Calculated properties

At the r²SCAN+rVV10 level, gamma-copper(I) bromide (remark: without LO-TO splitting) shows a highest-frequency Γ mode without LO–TO splitting of 141 cm⁻¹. In the lab, it shows a highest zone-centre phonon of 135 cm⁻¹ (77 K, inelastic neutron scattering).